Calculations on Ti8CrB18 (P6/mmm) with r2SCAN yield a density of 4.60 g/cm³, an energy above competing phases of 10 meV/atom, a cohesive energy of 6.66 eV/atom and a states at Fermi level of 0.21 per eV per atom.
Calculations on a (3 3 1) slab of ThCu<sub>4</sub>Zn (F-43m, No. 216) with r2SCAN (remark: on the Th side of (331), C next to Th, H to Cu and Th) yield a barrier to splitting gaseous CH4 in r2SCAN of 0.46 eV, a barrier to splitting adsorbed CH4 in r2SCAN of 0.69 eV, a transition-state energy for splitting CH4 in r2SCAN of 0.46 eV and an energy of CH4's fragments side by side in r2SCAN of -0.49 eV.
Calculations on K2TeO4 (Pnma) with r2SCAN yield a volume of 19 Å³/atom. In experiments on it, the volume is 18.52 Å³/atom (diffraction).
Calculations on a (0 0 1) slab of Na<sub>2</sub>DyTcO<sub>6</sub> (P2<sub>1</sub>/c, No. 14) with r2SCAN yield a surface energy of 0.9 J/m2.
Calculations on Ti3Ru6AlSi2 (C2/m) with r2SCAN yield a net magnetic moment of 0.0 μB/atom.
With r2SCAN, we obtain for a (2 0 1) slab of Nb<sub>10</sub>O<sub>23</sub> (C2/m, No. 12) a work function of 3.4 eV.
With r2SCAN, against HSE06's band edges, we obtain for Cu in an interstitial position in Hf<sub>3</sub>GeO<sub>8</sub> (P-1, No. 2) a defect's donor level, below the conduction-band bottom of 1.57 eV, a defect's deepest level, from the nearer band edge of 2.25 eV and a defect's acceptor level, above the valence-band top of 3.87 eV.
Calculations on a (0001) slab of Mg<sub>3</sub>BeGa<sub>5</sub> (P321, No. 150) with r2SCAN yield a surface energy of 0.9 J/m2.
Calculations on HfRu<sub>8</sub>Si<sub>7</sub> (R-3m, No. 166) with r2SCAN yield a volume of 13 Å³/atom.
Calculations on PbCu<sub>2</sub>O<sub>4</sub> (P4/mnc, No. 128) with r2SCAN+U yield a bulk modulus of 73 GPa.
With r2SCAN+rVV10, we obtain for LiY<sub>2</sub>AgTe<sub>4</sub> (P2/m, No. 10) a net magnetic moment of 0.0 μB/atom.
Calculations on Tl2VO4(AsO4) (I-4m2) with r2SCAN+rVV10 yield a density of 7.13 g/cm³, an energy above competing phases of 66 meV/atom and a cohesive energy of 4.42 eV/atom.